DFT results

| compound | symmetry | system | method | remark | result | expt. |
|---|---|---|---|---|---|---|
| alpha-tin(II) oxide | - | (001) plane strained biaxially by -0.8% | PBE+D3(BJ) | - | cell volume per atom 17.3 Å³ per atom | unstrained SnO (P4/nmm): volume 17.46 Å³/atom (diffraction) |
| ordered Hf₀.₅Ti₀.₅O₂ | Cmmm, orthorhombic | - | SevenNet-l3i5+D3(BJ) (machine-learned potential) | - | E_form -3.29 eV/atom | HfTiO4 (orthorhombic alpha-PbO2 type, disordered, Pbcn): formation enthalpy -2034 kJ/mol (powder, 298 K, oxide-melt solution calorimetry with tabulated oxide enthalpies) |
| ordered W₀.₅Mo₀.₅ | Cmmm, orthorhombic | (010) plane strained biaxially by +2% | GGA-PBE | - | DOS within ~0.2 eV of EF 0.558 states/eV per atom; avg. Fermi velocity vF 7.508 10⁵ m/s; avg. in-plane stress (+ = tension) 8.462 GPa | - |
| ordered Ga₁.₅Al₀.₅O₃ | Cm, monoclinic | - | RPBE | - | calculated electronic band gap 2.31 eV | Ga1.5Al0.5O3 (alloy, monoclinic beta, C2/m): band gap 5.15 eV (film, XPS energy loss onset) |
| ordered W₀.₇₅Mo₀.₂₅Se₂ | Pmm2, orthorhombic | at 6 gigapascals | GFN1-xTB (tight binding) | doubtful | electron band mass 0.48 m_e | - |
| In₆TeSSe₄ | - | sheet, uniaxially strained in-plane by +3.2%, normal to a shortest lattice vector | HSE06@PBE | doubtful | E_vac − E_CBM 4.26 eV | - |
| lanthanum iron silicide (LaFeSi) | P4/nmm, tetragonal | - | r²SCAN | - | softest optical mode frequency at q = 0 (negative if unstable) 95.04 1/cm | - |
| magnesium hafnium titanium oxide (Mg₄HfTiO₈) | P222₁, orthorhombic | (001) plane strained biaxially by +1.6% | TPSS | - | calculated electronic band gap 3.69 eV | - |
| inverse perovskite InLa₃O | - | - | r2SCAN+rVV10 | - | Poisson's ratio from the Hill-averaged bulk and shear moduli 0.259; speed of sound (longitudinal, polycrystalline) 4.278 km/s; transverse wave speed cT in a polycrystalline solid 2.440 km/s; Debye characteristic temperature from elastic data 272.6 K | - |
| ordered In₀.₅Al₀.₅N | Pna2₁, orthorhombic | - | PET-OMat-S (machine-learned potential) | - | cell volume per atom 13.1 Å³ per atom | - |
| ScSbO₄ | I4̄, tetragonal | - | SevenNet-l3i5 (machine-learned potential) | - | E_form -2.07 eV/atom | - |
| Zr-Nb-Ga compound Zr₃Nb₃Ga₂ | Pmm2, orthorhombic | - | PET-MAD-S 1.6 (machine-learned potential) | - | E_form -0.26 eV/atom | - |
| CrSbO₃ | R3c, rhombohedral | - | r²SCAN | - | net spin moment 0.60 Bohr magnetons per atom | - |
| ordered Ge₀.₀₆₂₅Si₀.₉₃₇₅ | Amm2, orthorhombic | (010) plane strained biaxially by -2.4% | GFN1-xTB (tight binding) | - | cell volume per atom 21.5 Å³ per atom | - |
| La-Zn compound La₂Zn₁₇ | R3̄m, rhombohedral | +0.75% uniaxial strain parallel to [11̄00] | LDA | - | DOS within ~0.4 eV of EF 0.262 states/eV per atom | - |
| yttrium orthochromite | R3̄c, rhombohedral | - | GGA-PBE | - | E_form -2.75 eV/atom | - |
| hafnium tantalum niobium nitride (HfTa₂Nb₂N₅) | R3m, rhombohedral | - | GGA-PBE | - | mass per unit volume 12.04 g/cm3; nearest-neighbor distance averaged over all atoms 2.211 Å; unit-cell parameter a 3.148 Å; unit-cell edge length c 38.38 Å; average nearest-neighbor distance at the 6-coordinate Hf site 2.240 Å | - |
| Pt₃Ni₃Zr₄Hf₂Ge₆ | P4̄m2, tetragonal | +1.5% shear, axes [100] and [001] | PET-OMat-S (machine-learned potential) | - | elastic strain energy 0.925 meV atom⁻¹; stress in shear 1.082 GPa | - |
| lanthanum rhenium oxide (La₃ReO₈) | Cmcm, orthorhombic | - | GGA-PBE | - | cell volume per atom 14.3 Å³ per atom | La3ReO8 (P21/m): volume 13.90 Å³/atom (diffraction) |
| cubic perovskite caesium calcium fluoride | Pm3̄m, cubic | +2% (001) biaxial strain, out-of-plane dimension fixed | PBE0@PBE | - | calculated minimum direct band gap 9.962 eV | - |
| Ga2Al2SiO8 | C2/m | +0.8% biaxial strain in the (001) plane | PET-MAD-S 1.6 (machine-learned potential) | - | cell volume per atom 10.0 Å³ per atom | - |
| Pd3P | Pnma | -0.8% uniaxial strain along [010] | GGA-PBEsol | - | DOS within ~0.4 eV of EF 0.382 states/eV per atom; elastic strain energy 0.471 meV atom⁻¹; σ (uniaxial, tension positive) -1.024 GPa | - |
| MoTe2 | - | sheet | GGA-PBEsol | - | ionization potential 4.89 eV | - |
| CdMgGe₂O₄ | P4mm, tetragonal | - | LDA | doubtful | electron band mass 0.75 m_e | - |